Calculated properties

Q: What does HSE06 hybrid DFT give for rhombohedral MgGeSb₂ (R3̄m)?
A: The calculated band gap is 0.00 eV.

Task: estimate the DFT (PBEsol) result for orthorhombic MnCoPdNi (Pmm2) (+2.25% biaxial strain parallel to (100), zero out-of-plane strain).
Answer: mean distance to the nearest neighbour 2.501 Å, shortest distance from Ni to its first shell of neighbours 2.523 Å and longest distance from Ni to its first shell of neighbours 2.749 Å

Q: What does PBE+D3(BJ) give for WMoSe4 (P-6m2)?
A: The calculated smallest direct gap is 1.330 eV.
Experiment gives WMoSe4 (alloy, P63/mmc) a smallest direct gap of 1.56 eV (optical absorption at room temperature).

Task: estimate the PET-MAD-S 1.6 (machine-learned potential) result for tetragonal Sr₂PH (P4/mmm) (remark: without LO-TO splitting).
Answer: highest zone-center phonon frequency 875 cm⁻¹

Task: estimate the DFT (PBE) result for MnS (Fm-3m) (remark: without LO-TO splitting).
Answer: highest zone-center phonon frequency 227 cm⁻¹
In experiments on MnS (rock salt, Fm-3m), the highest zone-centre phonon is 185 cm⁻¹ (infrared reflectance).

Q: What does PET-OMat-S (machine-learned potential) give for trigonal Hf₄BNS₂ (P3̄m1) (remark: without LO-TO splitting)?
A: The highest zone-center phonon frequency is 597 cm⁻¹.

Task: estimate the mBJ result for monoclinic Mg₄SeTe₃ (Cm) (+3% equibiaxial strain in (001)).
Answer: calculated band gap 2.87 eV

Q: What does rev-vdW-DF2 give for Ge2InBiTe5 (P-3m1)?
A: The calculated band gap is 0.00 eV.

Q: What does PET-OMAD-S (machine-learned potential) give for tetragonal MoGaAs (I4mm)?
A: The lowest optical phonon at the zone centre (negative if imaginary) is 171.7 cm⁻¹.

Q: What does DFT (PBE) give for CrAu4 (I4/m) (-1% uniaxial strain along [100])?
A: The lattice constant c is 4.109 Å, the density is 16.06 g/cm³, the mean distance to the nearest neighbour is 2.876 Å, the shortest distance from Cr to its first shell of neighbours is 2.887 Å, the longest distance from Cr to its first shell of neighbours is 2.909 Å and the mean transverse strain is 0.425 %.

Task: estimate the PBE+D3(BJ) result for trigonal Al₄Te₂SeS (P3m1) (remark: doubtful).
Answer: mean electronic relative permittivity 7.678

Task: estimate the MACE-MPA-0 (machine-learned potential) result for monoclinic FeCo₂Ni₃ (P2/m) (+1% equibiaxial strain in (001)).
Answer: energy relative to the unstrained cell 2.874 meV/atom and mean in-plane stress, positive in tension 4.036 GPa